Simulation summary

HSE06 hybrid DFT predicts that Zr2VW3 (P4/mmm) has a density of states within about 0.2 eV of the Fermi level of 1.089 states/eV per atom. HSE06 hybrid DFT gives Ru₃ZrGe₂Si₂ (Pm, monoclinic) a density of states within about 0.2 eV of the Fermi level of 0.350 states/eV per atom. MACE-MPA-0 (machine-learned potential) predicts that AgAuBa (C2/m, monoclinic) (uniaxial [100] strain of -0.75%) has an energy relative to the unstrained cell of 0.213 meV/atom and a uniaxial stress, positive in tension of -0.305 GPa. DFT-LDA predicts that In₃Cs (I4̄m2, tetragonal) has a density of states within about 0.4 eV of the Fermi level of 0.186 states/eV per atom. DFT (PBEsol) gives CrNb₂B₆ (P6/mmm, hexagonal) (in the unit cell of V₂CrB₆) a mean distance to the nearest neighbour of 1.875 Å and a mean distance from the Nb site to its 12 nearest neighbours of 2.288 Å. rVV10 predicts that CH₄ (I4̄3m, cubic) (at 1 GPa) (remark: doubtful: two programs disagree under rVV10) has a hole mass (harmonic mean over directions) of 1.594 m_e. OFR2 gives Sn₂Ni₃Cu₂ (C2/m, monoclinic) a density of states within about 0.2 eV of the Fermi level of 0.589 states/eV per atom. HSE06 hybrid DFT predicts that Lu2Pt5Si2 (P4/mmm) has a volume of 17 Å³/atom. PET-OMat-S (machine-learned potential) predicts that LuNaSe₂ (R3̄m, rhombohedral) has a shear modulus (Hill average) of 25.32 GPa, a Young's modulus (Hill average) of 62.62 GPa, an elastic constant C11 of 89.03 GPa, an elastic constant C12 of 24.50 GPa, an elastic constant C13 of 19.60 GPa and an elastic constant C33 of 58.81 GPa. AM05 gives Mg₆FeGe₂ (P6̄2m, hexagonal) a formation energy of 0.0 eV/atom. B1WC predicts that rhombohedral CuScO₂ ((0001) biaxial strain, ε = +4.5%) has a theoretical smallest direct gap of 3.645 eV. Experiment gives unstrained CuScO2 (3-layer polytype, R-3m) an optical gap of 3.88 eV (powder, UV-vis absorption spectra). DFT (PBEsol) gives MnIr3Pd (Imm2) (remark: not the ground state) a density of states within about 0.2 eV of the Fermi level of 1.089 states/eV per atom, a spin polarisation near the Fermi level of 13.34 % and a largest spin moment on one atom of 1.911 μB. HSE06+D3 gives FeO4 (C2/c) (at 1.5 GPa) a lattice constant a of 8.838 Å and a density of 2.995 g/cm³. HSE06 hybrid DFT predicts that InPd₆Y₂ (P3̄m1, trigonal) has a theoretical band gap of 0.0 eV. HSE06 hybrid DFT gives CdTe (P4₂/mnm, tetragonal) ([001]–[110] shear strain: +1.12%) a mean distance to the nearest neighbour of 2.817 Å, a shortest distance from Cd to its first shell of neighbours of 2.815 Å and a longest distance from Cd to its first shell of neighbours of 2.877 Å. DFT (PBEsol) gives NiW₃Ti₂ (C2, monoclinic) (at 6 GPa) a volume of 15 Å³/atom. rMS-RPBEl gives ordered Hf₀.₅Zr₁.₅MoSi₂ (Amm2, orthorhombic) ((001) biaxial strain, ε = -1%) a density of states within about 0.2 eV of the Fermi level of 0.333 states/eV per atom. vdW-DF2 predicts that RhTlCs₂Cl₆ (Fm3̄m, cubic) has a theoretical band gap of 1.4 eV. r2SCAN meta-GGA gives MgCd₅Se₄Te₂ (P3m1, trigonal) (uniaxial [112̄0] strain of +0.8%) an energy relative to the unstrained cell of 0.204 meV/atom and a uniaxial stress, positive in tension of 0.331 GPa. MACE-MPA-0 (machine-learned potential) predicts that Ru₄MoTi₅ (P4/mmm, tetragonal) ([001]–[110] shear strain: +3%) has an energy relative to the unstrained cell of 2.828 meV/atom and a shear stress of 2.049 GPa. PET-OMat-S (machine-learned potential) predicts that Ni₂SrO₆ (P3̄1m, trigonal) has a bulk modulus of 92 GPa. vdW-DF-C09 predicts that ordered GeSTe₀.₅Se₀.₅ (Pmc2₁, orthorhombic) has a theoretical band gap of 0.0 eV. DFT (PBEsol) predicts that ZnCd₅S₃Te₃ (Cm, monoclinic) has a volume of 28 Å³/atom. r2SCAN meta-GGA gives Ta2O5 (C2/m) a shortest distance from Ta to its first shell of neighbours of 1.849 Å and a longest distance from Ta to its first shell of neighbours of 2.092 Å.